DFT results

DFT (r2SCAN) gives Bi3Ge6O18Zr (space group P3, #143) a formation energy of -1.77 eV per atom. DFT (r2SCAN) gives Ag2CdSSe3Sn (space group Cm, #8) a formation energy of -0.42 eV per atom. DFT (r2SCAN) gives HZr3 (space group P6322, #182) (spin polarisation off) a formation energy of -0.12 eV per atom. r2SCANh gives Cd12S16SnZn3 (space group I-43m, #217) (spin polarisation off) a formation energy of -0.81 eV per atom. HSEsol predicts that Al15Cu16S16SbSe16 (space group C2, #5) has a formation energy of -0.84 eV per atom. r2SCANh predicts that Bi12InO48Sc11 (space group C2, #5) has a formation energy of -2.06 eV per atom. DFT (r2SCAN) predicts that Co14O43Sr21 (space group C2/m, #12) has a formation energy of -2.26 eV per atom. DFT (r2SCAN) predicts that ZrNi15Sb4 (space group P4/mmm) has a formation energy of -0.15 eV per atom. r2SCAN+rVV10 gives InNb2S4 (space group Imm2, #44) a formation energy of -1.14 eV per atom. DFT (r2SCAN) predicts that orthorhombic LaTiO3 (space group Pnma) has a formation energy of -3.52 eV per atom. r2SCAN+rVV10 gives BaC2N4Zn (space group Pbca, #61) a formation energy of -0.61 eV per atom. HSEsol predicts that As32Be16Ge8MoSn7 (space group P-4, #81) has a formation energy of -0.21 eV per atom. HSEsol predicts that Cd8Si8Sb15P (space group C2) has a formation energy of 0.01 eV per atom. DFT (r2SCAN) gives ferroelectric lithium niobate (space group R3c, #161) a formation energy of -2.80 eV per atom. Experimentally, it has a formation enthalpy of -1342 kJ/mol (rhombohedral, powder, 298 K, oxide melt solution calorimetry with thermochemical cycle). r2SCAN+rVV10 predicts that AgCuSnTe3 (space group P21/m, #11) has a formation energy of -0.08 eV per atom. r2SCAN0 predicts that HfO6Sr4 (space group R-3c, #167) has a formation energy of -3.22 eV per atom. DFT-PBEsol gives NiScY2 (space group Pnma, #62) a formation energy of -0.23 eV per atom. DFT (r2SCAN) gives Ga3N20O56W (space group P1, #1) a formation energy of -0.40 eV per atom. DFT (r2SCAN) predicts that La3Sn (space group Pm-3m) has a formation energy of -0.56 eV per atom. DFT (r2SCAN) gives CSnTi3 (space group Cmcm, #63) a formation energy of -0.71 eV per atom. DFT (r2SCAN) gives Na3O3SV (space group R3c, #161) a formation energy of -2.12 eV per atom. DFT (r2SCAN) predicts that As2O6Pb (space group P-31m, #162) has a formation energy of -1.39 eV per atom. DFT (r2SCAN) gives RhAs2 (space group P21/c) a formation energy of -0.57 eV per atom. r2SCAN+rVV10 gives ordered HgTe0.75S0.25 (space group P-4m2, #115) a formation energy of -0.15 eV per atom. DFT (r2SCAN) gives NdTm3S6 (space group P21/m) a formation energy of -2.38 eV per atom. DFT (r2SCAN) gives auric oxide (space group Fdd2, #43) a formation energy of -0.13 eV per atom. Experimentally, it has a formation enthalpy of -13 kJ/mol. DFT (r2SCAN) predicts that AgNbO3 (space group C2/m) has a formation energy of -2.10 eV per atom. DFT (r2SCAN) predicts that O3SnZr (space group R-3, #148) has a formation energy of -2.68 eV per atom. r2SCAN+rVV10 predicts that Hf4Cd4InAl (space group Cmmm) (no spin) has a formation energy of -0.17 eV per atom. r2SCAN+rVV10 gives Bi4Pb5 (space group C2/m, #12) a formation energy of 0.04 eV per atom. DFT (r2SCAN) predicts that Na2O6TiU (space group R3, #146) has a formation energy of -2.95 eV per atom. hybrid DFT (HSE06) predicts that Ba5O2Sb2 (space group P4/mmm, #123) has a formation energy of -1.84 eV per atom.